Computed values

Calculations on TaTiS₄ [Cmmm, #65] with MACE-MPA-0 (machine-learned potential) (remark: without LO-TO splitting) yield a highest zone-center phonon frequency of 380 cm⁻¹.
Calculations on ordered CuI₀.₂₅Cl₀.₇₅ [P4̄3m, #215] (under biaxial strain of -2% in the (111) plane) with DFT-r2SCAN (remark: without LO-TO splitting) yield a highest zone-center phonon frequency of 232 cm⁻¹.
With MACE-MPA-0 (machine-learned potential), we obtain for TiNiLa₂O₆ [P4/mmm, #123] (remark: without LO-TO splitting) a highest zone-center phonon frequency of 668 cm⁻¹.
With DFT-r2SCAN, we obtain for LaKO₂ [R3̄m, #166] (in the unit cell of KGdO₂) (remark: without LO-TO splitting) a highest zone-center phonon frequency of 473 cm⁻¹.
With PET-MAD-S 1.6 (machine-learned potential), we obtain for Al₃AgLa [I4mm, #107] (in the unit cell of LaCuAl₃) (remark: without LO-TO splitting) a highest zone-center phonon frequency of 360 cm⁻¹.
With DFT-PBEsol, we obtain for BiLiO₃ [R3̄c, #167] (remark: without LO-TO splitting) a highest zone-center phonon frequency of 622 cm⁻¹.
Calculations on ordered In₀.₄Ga₀.₆P [C2, #5] with PET-MAD-S 1.6+D3(BJ) (machine-learned potential) (remark: without LO-TO splitting) yield a highest zone-center phonon frequency of 372 cm⁻¹.
Calculations on ordered PbS₀.₅Se₀.₅ [P4/mmm, #123] ([001] axis strained uniaxially by +1%) with MACE-MPA-0 (machine-learned potential) (remark: without LO-TO splitting) yield a highest zone-center phonon frequency of 85 cm⁻¹.
Calculations on InBN₂ [I4̄2d, #122] with PET-OMAD-S (machine-learned potential) (remark: without LO-TO splitting) yield a highest zone-center phonon frequency of 815 cm⁻¹.
With SevenNet-l3i5 (machine-learned potential), we obtain for NbBiLi₂S₆ [R3, #146] (remark: without LO-TO splitting) a highest zone-center phonon frequency of 345 cm⁻¹.
Calculations on FePbCaSrO₆ [F4̄3m, #216] with PET-OMat-S (machine-learned potential) (remark: without LO-TO splitting) yield a highest zone-center phonon frequency of 617 cm⁻¹.
Calculations on Al₂PdZn [Fm3̄m, #225] with DFT-PBE (remark: without LO-TO splitting) yield a highest zone-center phonon frequency of 223 cm⁻¹.
Calculations on a nanosheet of RuOCl₂ (both in-plane lattice constants changed by +1%) with PET-MAD-S 1.6 (machine-learned potential) (remark: without LO-TO splitting) yield a highest zone-center phonon frequency of 793 cm⁻¹.
With DFT (LDA), we obtain for a sheet of TiSSe (on the lattice of HfSSe) (remark: without LO-TO splitting) a highest zone-center phonon frequency of 311 cm⁻¹.
With PET-OMat-S (machine-learned potential), we obtain for β-HgS [F-43m] (on the lattice of CdS) (remark: without LO-TO splitting) a highest zone-center phonon frequency of 169 cm⁻¹. Experimentally, HgS (F-43m) has a highest zone-centre phonon of 177 cm⁻¹ (film, optical spectra).
Calculations on GaBNAs [P-6m2] with r2SCAN+D3(BJ) (remark: without LO-TO splitting) yield a highest zone-center phonon frequency of 936 cm⁻¹.
With DFT-r2SCAN, we obtain for Mg₃HgS₂Se₂ [P3m1, #156] (remark: without LO-TO splitting) a highest zone-center phonon frequency of 366 cm⁻¹.
Calculations on W₃NbSe₈ [P6̄m2, #187] (under biaxial strain of +3% in the (0001) plane) with GFN1-xTB (tight binding) (remark: without LO-TO splitting) yield a highest zone-center phonon frequency of 295 cm⁻¹.
With MACE-MPA-0 (machine-learned potential), we obtain for Sr₃SiSe [P3m1, #156] (remark: without LO-TO splitting) a highest zone-center phonon frequency of 239 cm⁻¹.
Calculations on ZrNCl [R3̄m, #166] (P = 1.5 GPa) with PBE+D3(BJ) (remark: without LO-TO splitting) yield a highest zone-center phonon frequency of 607 cm⁻¹. Measurements on ZrNCl (R-3m) at ambient pressure find a highest zone-centre phonon of 601 cm⁻¹ (Raman scattering).
Calculations on AuVC2O6 [R-3] with MACE-MPA-0 (machine-learned potential) (remark: doubtful: it relaxed to a cell whose proportions differ from the given one's by over 8%; without LO-TO splitting) yield a highest zone-center phonon frequency of 1189 cm⁻¹.
Calculations on Mg₆SeTe₅ [Cmmm, #65] (under biaxial strain of +2.4% in the (001) plane) with DFT-PBEsol (remark: without LO-TO splitting) yield a highest zone-center phonon frequency of 218 cm⁻¹.
With PBE+D3, we obtain for α-PbO [P4/nmm] (remark: without LO-TO splitting) a highest zone-center phonon frequency of 382 cm⁻¹.
With CHGNet 0.3.0 (machine-learned potential), we obtain for TiMoHf₂O₈ [P4̄2m, #111] (remark: without LO-TO splitting) a highest zone-center phonon frequency of 703 cm⁻¹.
Calculations on Zn₂NaGe₂ [I4/mmm, #139] (ε = +2% along [001], all other strain components zero) with DFT-PBEsol (remark: without LO-TO splitting) yield a highest zone-center phonon frequency of 236 cm⁻¹.
Calculations on CdZnTe2 [P3m1] (-3% biaxial strain in the (0001) plane) with DFT (LDA) (remark: without LO-TO splitting) yield a highest zone-center phonon frequency of 190 cm⁻¹.
Calculations on Ti₂CSn MAX phase [P6₃/mmc, #194] (under biaxial strain of +1.6% in the (0001) plane) with PET-MAD-S 1.6 (machine-learned potential) (remark: without LO-TO splitting) yield a highest zone-center phonon frequency of 550 cm⁻¹.
Calculations on LaTaO4 [P-4m2] with DFT-PBE (remark: without LO-TO splitting) yield a highest zone-center phonon frequency of 626 cm⁻¹. In the lab, LaTaO4 (P21/c) shows a highest zone-centre phonon of 832 cm⁻¹ (polycrystal, 97.5% dense, infrared reflectivity fit).
Calculations on ZnF₂ [Fm3̄m, #225] with DFT-PBE (remark: without LO-TO splitting) yield a highest zone-center phonon frequency of 342 cm⁻¹. In the lab, ZnF2 (rutile, P42/mnm) shows a highest zone-centre phonon of 522 cm⁻¹ (B2g Raman).
Calculations on a nanosheet of NbSe₂ with PET-MAD-S 1.6 (machine-learned potential) (remark: without LO-TO splitting) yield a highest zone-center phonon frequency of 302 cm⁻¹.
With MACE-MPA-0 (machine-learned potential), we obtain for Ba2RuNbO6 [Fm-3m] (remark: without LO-TO splitting) a highest zone-center phonon frequency of 684 cm⁻¹.
Calculations on wurtzite InN [P63mc] (+1.5% biaxial strain in the (0001) plane, other dimensions held) with MACE-MPA-0 (machine-learned potential) (remark: without LO-TO splitting) yield a highest zone-center phonon frequency of 531 cm⁻¹. As measured, InN (F-43m) has a highest zone-centre phonon of 457 cm⁻¹ (film, Raman scattering).